formula, symmetry, system, functional, remark, result, expt.
C15 CaNi2, Fd-3m, -, r²SCAN, -, electron-phonon coupling constant λ 0.223; electrons' mean free path at 300 K 6.165 nm, -
B1 lanthanum monotelluride, -, -, r²SCAN, -, electron-phonon coupling constant λ 0.499; electrons' mean free path at 300 K 4.875 nm, -
C15 LaRh2, Fd-3m, in the LaPt2 lattice, r²SCAN, -, electron-phonon coupling constant λ 0.349; electrons' mean free path at 300 K 5.517 nm, -
rock-salt lanthanum antimonide, -, -, GGA-PBEsol, doubtful, electron-phonon coupling constant λ 0.080; electrons' mean free path at 300 K 27.42 nm, -
CrB-type niobium monoboride, Cmcm, +2.25% [010]/[001] shear strain, GGA-PBEsol, -, electron-phonon coupling constant λ 0.232; electrons' mean free path at 300 K 16.83 nm, -
sudburyite (palladium antimonide), P63/mmc, -, GGA-PBEsol, doubtful, electron-phonon coupling constant λ 0.522, -
molybdenum, -, at 5 GPa, r²SCAN, -, electron-phonon coupling constant λ 0.413; electrons' mean free path at 300 K 13.75 nm, "Mo (bcc, Im-3m) at ambient pressure: electron–phonon coupling constant 0.41 (by McMillan's formula, from McMillan equation with mu* = 0.13)"
InTe, Fm-3m, at 8 GPa, r²SCAN, -, electron-phonon coupling constant λ 0.469; electrons' mean free path at 300 K 10.49 nm, "InTe (Fm-3m) at ambient pressure: electron–phonon coupling constant 0.78 (polycrystal, by McMillan's formula, McMillan equation from Tc and calorimetric Debye temperature)"
tetragonal ditantalum silicide, I4/mcm, "(110) biaxial strain, ε = +3%", GGA-PBEsol, -, electron-phonon coupling constant λ 0.452; electrons' mean free path at 300 K 4.143 nm, -
rock-salt tin antimonide, Fm-3m, -, GGA-PBEsol, -, electron-phonon coupling constant λ 0.610; electrons' mean free path at 300 K 10.33 nm, "SnSb (alloy, R-3m): electron–phonon coupling constant 0.52 (by McMillan's formula, inverted McMillan formula)"
AlB2-type tantalum diboride, -, under uniaxial strain of -2.4% in the [11-20] direction, r²SCAN, -, electron-phonon coupling constant λ 1.098; electrons' mean free path at 300 K 5.505 nm, -
tr3-calcium disilicide, -, under uniaxial strain of -1.2% in the [1-100] direction, GGA-PBEsol, -, electron-phonon coupling constant λ 0.154; electrons' mean free path at 300 K 13.66 nm, -
AlCu, Pmmn, -, GGA-PBEsol, -, electron-phonon coupling constant λ 0.237; electrons' mean free path at 300 K 19.95 nm, -
Cu3Au-type Pt3Zn, -, -, GGA-PBEsol, -, electron-phonon coupling constant λ 0.499; electrons' mean free path at 300 K 6.064 nm, -
CsCl-type MgRh, Pm-3m, -, GGA-PBEsol, doubtful, electron-phonon coupling constant λ 0.190, -
fcc calcium, -, "(111) biaxial strain, ε = +2%", r²SCAN, doubtful, electron-phonon coupling constant λ 0.126, -
cubic potassium metal, Fm-3m, -, r²SCAN, -, electron-phonon coupling constant λ 0.093; electrons' mean free path at 300 K 70.59 nm, "K (Im-3m): electron–phonon coupling constant 0.13 (empirical, from tunnelling, Tc and specific heat)"
rock-salt lanthanum monosulfide, Fm-3m, -, r²SCAN, -, electron-phonon coupling constant λ 0.421; electrons' mean free path at 300 K 6.528 nm, -
C54 titanium disilicide, Fddd, "(001) biaxial strain, ε = +2%", GGA-PBEsol, -, electron-phonon coupling constant λ 0.299; electrons' mean free path at 300 K 11.19 nm, -
B2 OsTi, -, -, GGA-PBEsol, -, electron-phonon coupling constant λ 0.096; electrons' mean free path at 300 K 54.91 nm, -
cubic CuPd, Pm-3m, in the BePd lattice, r²SCAN, -, electron-phonon coupling constant λ 0.088; electrons' mean free path at 300 K 41.21 nm, -
TiRu, Pm-3m, on the lattice of ZrRu, r²SCAN, -, electron-phonon coupling constant λ 0.160; electrons' mean free path at 300 K 23.22 nm, -
fcc Ir, Fm-3m, +5.4% shear strain between [001] and [110], r²SCAN, -, electron-phonon coupling constant λ 0.481; electrons' mean free path at 300 K 7.631 nm, unstrained Ir (Fm-3m): electron–phonon coupling constant 0.34 (by McMillan's formula)
cubic In3La, Pm-3m, -, GGA-PBEsol, -, electron-phonon coupling constant λ 0.475; electrons' mean free path at 300 K 8.358 nm, "electron–phonon coupling constant 0.44 (by McMillan's formula, from Tc and heat capacity)"
fluorite-type Ga2Pt, Fm-3m, -, r²SCAN, -, electron-phonon coupling constant λ 0.679; electrons' mean free path at 300 K 8.126 nm, -
damiaoite (In2Pt), -, -, GGA-PBEsol, -, electron-phonon coupling constant λ 0.313; electrons' mean free path at 300 K 17.63 nm, -
Al, Fm-3m, "+1% uniaxial strain along [110], other dimensions held", r²SCAN, -, electron-phonon coupling constant λ 0.388; electrons' mean free path at 300 K 26.12 nm, unstrained Al (Fm-3m): electron–phonon coupling constant 0.38 (by McMillan's formula)
rock-salt titanium monocarbide, Fm-3m, -, GGA-PBEsol, -, electron-phonon coupling constant λ 0.195; electrons' mean free path at 300 K 22.18 nm, -
cubic PtSn2, Fm-3m, in the PtAl2 lattice, GGA-PBEsol, -, electron-phonon coupling constant λ 0.331; electrons' mean free path at 300 K 15.62 nm, -
rock-salt ScAs, Fm-3m, -, GGA-PBEsol, -, electron-phonon coupling constant λ 0.118; electrons' mean free path at 300 K 27.75 nm, -
gamma-titanium aluminide, -, under uniaxial strain of -2.4% in the [110] direction, GGA-PBEsol, -, electron-phonon coupling constant λ 0.457; electrons' mean free path at 300 K 4.995 nm, -
B1 yttrium monosulfide, -, -, r²SCAN, -, electron-phonon coupling constant λ 0.744; electrons' mean free path at 300 K 4.010 nm, -